{"formula": "orthorhombic zirconium oxysulfide (ZrOS)", "sg": "Pnma", "xc": "r²SCAN", "cell volume per atom [Å3/atom]": 14.8, "experiment": "ZrOS (P213): volume 15.40 Å³/atom (diffraction)"}
{"formula": "trigonal ordered Sc0.25Ga0.75N", "sg": "P3m1", "xc": "r²SCAN", "cell volume per atom [Å3/atom]": 11.6}
{"formula": "ZnSi2Bi2", "sg": "P1", "xc": "r2SCAN+rVV10", "magnetic moment [μ_B/atom]": 0.00}
{"formula": "hexagonal iron trifluoride (FeF3)", "sg": "P6/mmm", "xc": "r²SCAN", "bulk elastic modulus [GPa]": 85, "experiment": "FeF3 (R-3c): bulk modulus 14 GPa (time-of-flight neutron powder diffraction to 8.28 GPa)"}